First-principles data

Ti3Al5 (Pmmm) | DFT-r2SCAN | formation energy per atom: -0.46 eV/atom
Si6Ge3CSn2 (P1), +1% biaxial strain parallel to (010) | DFT-PBEsol | strain energy: 2.261 meV per atom | mean in-plane stress σ∥ (positive = tensile): 1.667 GPa
HfB2 (P6/mmm), at 16 GPa | DFT-PBE | atomic volume: 9.4 A^3/atom [experiment: HfB2 (P6/mmm) at ambient pressure: volume 9.90 Å³/atom (diffraction)]
antimony (Pm-3m), pressurized to 6 GPa | DFT-r2SCAN | ⟨vF⟩: 17.09 10⁵ m/s
WMoS3Te (P3m1), +3% biaxial strain in the (0001) plane, other dimensions held | PBE+D3(BJ) | lowest zone-center optical phonon frequency (negative if imaginary): 29.56 1/cm
Fe2BiLaO6 (R3), +0.8% biaxial strain parallel to (0001) | DFT-r2SCAN | max. atomic spin moment ms: 3.933 μB | strain energy: 1.688 meV per atom | mean in-plane stress σ∥ (positive = tensile): 2.699 GPa
CsRbGeF6 (P3m1) | HSE06@PBE | computed energy band gap: 8.10 eV
InGaAsSb (R3m) | DFT-PBEsol | lattice parameter a: 4.309 angstrom | lattice parameter c: 21.35 angstrom | density ρ: 5.533 g/cc | nearest-neighbor distance averaged over all atoms: 2.609 angstrom
MoWN2 (P63/mmc), ε_[0001] = +0.75%, uniaxial | DFT-PBEsol | lattice parameter a: 2.826 angstrom | lattice parameter c: 11.51 angstrom | density ρ: 12.84 g/cc | nearest-neighbor distance averaged over all atoms: 2.164 angstrom | min. W–1NN distance: 2.200 angstrom | maximum distance from W to its first-shell neighbors: 2.200 angstrom
Al2TaNbO8 (Pnc2), +1.5% biaxial strain in the (100) plane | DFT-r2SCAN | lattice parameter a: 4.700 angstrom | cell length b: 4.544 angstrom | lattice parameter c: 11.46 angstrom | density ρ: 6.183 g/cc | nearest-neighbor distance averaged over all atoms: 1.888 angstrom | min. Al–1NN distance: 1.873 angstrom
NiCoFe2 (P2/m), ε_[010] = -2%, uniaxial | EAM (force field) | atomic volume: 11.4 A^3/atom
SnAgNi2 (Fm-3m) | DFT-r2SCAN | lowest zone-center optical phonon frequency (negative if imaginary): 145.2 1/cm
In6P3As2Sb (P3m1), -1% biaxial strain parallel to (0001) | GFN1-xTB (tight binding) | strain energy: 1.630 meV per atom | mean in-plane stress σ∥ (positive = tensile): -0.956 GPa
Ti3ZrSi2Ge2 (Pm), -1% biaxial strain parallel to (001) | DFT-PBE | average DOS within approximately ±0.2 eV of the Fermi level: 0.392 states/eV per atom
beta-rhenium tetrachloride, ε_[001] = +1%, uniaxial | PBE+D3(BJ) | atomic volume: 24.2 A^3/atom
MoSSe (P-3m1) | HSE06@PBE | computed energy band gap: 1.21 eV [experiment: MoSSe (P3m1): optical gap 1.78 eV (film, 1 layer, 0 K, photoluminescence of the neutral exciton)]